Simulation summary

Compound	Symmetry	System	Method	Remark	Result	experimental value
Si	C2/m, No. 12	-	LDA	-	theoretical smallest direct gap 0.432 eV	Si (phase not stated): smallest direct gap = 3.4 eV (4 K)
L10 AuCu	-	+1% uniaxial strain along [100]	r²SCAN	doubtful	energy relative to the unstrained cell 0.406 meV/atom	-
scheelite-type ScVO4	I41/a	-1.5% biaxial strain in the (001) plane	HSE06	-	theoretical smallest direct gap 4.030 eV	unstrained ScVO4 (I41/amd): optical gap = 3.49 eV (77 K, lowest band of the luminescence excitation spectrum)
Ta3NbNi4Ga4	P-43m, No. 215	-	PBE0-1/3	-	theoretical band gap 1.14 eV	-